DFT results

| Formula | Symmetry | System | Theory | Remark | Result | experiment |
|---|---|---|---|---|---|---|
| SnSb | P6/mmm | - | DFT-r2SCAN | - | lattice parameter a 3.248 Å; c lattice constant 6.161 Å; density 7.093 g/cm³; average distance from each atom to its closest neighbor 3.080 Å; minimum first-shell distance around Sb 3.080 Å; maximum first-shell Sb–neighbour separation r_max 3.248 Å | SnSb (phase not stated): density = 6.94 g/cm³ |
| BaSrTiZrO6 | Pmmm | - | DFT (LDA) | - | calculated energy band gap 2.2 eV | - |
| Cu₃TaAs₂I₂ | Cmm2 | at a pressure of 1.5 GPa | DFT-PBEsol | without LO-TO splitting | maximum zone-center phonon frequency (no LO-TO splitting) 275 cm-1 | - |
| GaAlSb2 | R3m | -2.25% uniaxial strain along [0001], other dimensions held | DFT (LDA) | - | lowest zone-center optical phonon frequency (negative if imaginary) 43.07 cm-1 | - |
| TaCoNi₂Al₂ | Amm2 | - | DFT-PBEsol | - | atomic volume 13 Å3/atom | - |
| Mn₇Fe₄CuO₁₆ | C222 | - | PBE+U | - | lattice parameter a 8.435 Å; lattice parameter b 8.929 Å; c lattice constant 8.498 Å | - |
| Bi₂GaInSe₆ | P6̄m2 | - | MACE-MPA-0 (machine-learned potential) | - | bulk modulus K 48 GPa | - |
| w-BN | - | uniaxial [0001] strain of -1.5% | DFT-r2SCAN | without LO-TO splitting | maximum zone-center phonon frequency (no LO-TO splitting) 1156 cm-1 | unstrained BN (hexagonal, AA' stacking, P63/mmc): highest zone-centre phonon = 1366 cm⁻¹ (Raman spectroscopy) |